Calculated properties

## Sc$_3$SiC in Pm$\bar{3}$m
SevenNet-l3i5 (machine-learned potential) results
minimum optical phonon frequency ω$_{min}$ at the Γ point (imaginary modes negative): 116.0 cm⁻¹

## MgPt$_2$In in P4/mmm
LDA+SOC results
remark: doubtful
mean Fermi speed: 8.930 10⁵ m/s

## CaAuAg in Imm2
r²SCAN results
V/N: 22.6 Å3/atom

## Ba$_4$N$_2$HI in R$\bar{3}$m
LDA results
electron effective mass: 0.67 m₀

## BeZn$_3$Te$_4$ in P$\bar{4}$3m
HSE06 results
calculated band gap E$_g$: 2.74 eV

## MgCd$_4$Se$_5$ in R3m, -2.4% biaxial strain in the (0001) plane
LDA results
V/N: 26.5 Å3/atom

## Y$_2$ZnAlC in P4/mmm
HSE06 results
mean density of states in a window of roughly ±0.2 eV centred on E$_F$: 0.455 states/eV per atom
Hill-averaged shear modulus G$_H$: 69.41 GPa
Hill Young's modulus E$_H$: 166.6 GPa
elastic stiffness coefficient c$_{11}$: 191.9 GPa
elastic stiffness coefficient c$_{12}$: 26.58 GPa
elastic stiffness coefficient c$_{13}$: 50.48 GPa

## Sn$_4$SiGe$_3$ in Cm
AM05 results
calculated band gap E$_g$: 0.00 eV

## GaSCl in P2$_1$/m, on the lattice of AlSCl
LDA results
remark: without LO-TO splitting
top zone-centre optical mode: 434 cm⁻¹

## Ca3BBiO3 in P63/mmc
PBEsol results
harmonic mean of the directional hole effective masses: 0.464 m₀
Hill-averaged shear modulus G$_H$: 41.57 GPa
Hill Young's modulus E$_H$: 102.1 GPa
elastic stiffness coefficient c$_{11}$: 140.2 GPa
elastic stiffness coefficient c$_{12}$: 43.24 GPa

## RbKAu$_2$C$_4$ in I4/mmm
rSCAN results
remark: doubtful: it includes the strain energy of another functional's geometry
formation energy referenced to the P4/mmm phases of KAuC$_2$ and RbAuC$_2$: 4.927 meV per atom

## MoFe$_3$Si$_2$ in P4/mmm
PBEsol results
compression modulus: 279 GPa

## SrAu5 in F-43m
PET-OMAD-S (machine-learned potential) results
compression modulus: 111 GPa

## In3Ga3AlP7 in R3m
LDA results
harmonic mean of the directional hole effective masses: 0.223 m₀

## MgZnCdS$_3$ in P1
HSE06 results
remark: without LO-TO splitting
top zone-centre optical mode: 350 cm⁻¹

## MgZn$_2$Se$_3$ in P31m
PET-OMAD-S+D3(BJ) (machine-learned potential) results
minimum optical phonon frequency ω$_{min}$ at the Γ point (imaginary modes negative): 44.62 cm⁻¹
directionally averaged lattice thermal conductivity κ$_L$ at 300 K: 7.499 W/(m·K)
lattice contribution to the thermal conductivity normal to the c axis at 300 K: 7.480 W/(m·K)
κ$_L$,c(300 K): 7.538 W/(m·K)
direction-averaged lattice contribution to the thermal conductivity at 300 K with every element isotopically pure: 7.719 W/(m·K)
experiment: MgZn2Se3 (alloy, P63mc): thermal conductivity = 2.287 W/(m K) (295 K, photopyroelectric calorimetry)

## W3MoSe2Te6 in P3m1
r2SCAN+rVV10 results
minimum optical phonon frequency ω$_{min}$ at the Γ point (imaginary modes negative): 15.40 cm⁻¹

## indium sesquioxide in C2/m
evGW@r2SCAN results
calculated band gap E$_g$: 2.01 eV
experiment: In2O3 (Ia-3): band gap = 2.8 eV (indirect)

## MgHfAu$_2$ in Fm$\bar{3}$m
r²SCAN results
elastic stiffness coefficient c$_{44}$: 57.97 GPa
Hill-averaged Poisson ratio: 0.368
v$_L$ (polycrystal): 3.729 km/s
polycrystalline transverse sound velocity: 1.704 km/s
θ$_D$ from the mean sound velocity: 217.1 K

## trilithium arsenide in Pm$\bar{3}$n
r²SCAN results
ρ$_{calc}$: 2.728 g/cm^3
average nearest-neighbor distance: 2.514 Å
lattice parameter along the a axis: 4.885 Å
mean distance d$_{avg}$ of the 12 nearest atoms from the As site: 2.731 Å
experiment: Li3As (hexagonal, P63/mmc): density = 2.42 g/cm³ (calculated density)

## MgAg$_2$SiSe$_4$ in I$\bar{4}$
HISS results
calculated band gap E$_g$: 2.66 eV

## Sc$_2$GaN$_3$ in Pmmm
RS-DDH results
calculated smallest valence-to-conduction band gap at the same k-point: 1.456 eV

## Ba$_2$CoAgC in P4/mmm, at 3 GPa
MACE-MPA-0 (machine-learned potential) results
remark: without LO-TO splitting
top zone-centre optical mode: 688 cm⁻¹

## ScTiZr$_6$Cu$_4$ in I4mm, +2.4% biaxial strain in the (001) plane
HSE06 results
mean density of states in a window of roughly ±0.4 eV centred on E$_F$: 0.509 states/eV per atom
strain energy per atom: 9.968 meV per atom
mean in-plane stress σ$_∥$ (positive = tensile): 3.440 GPa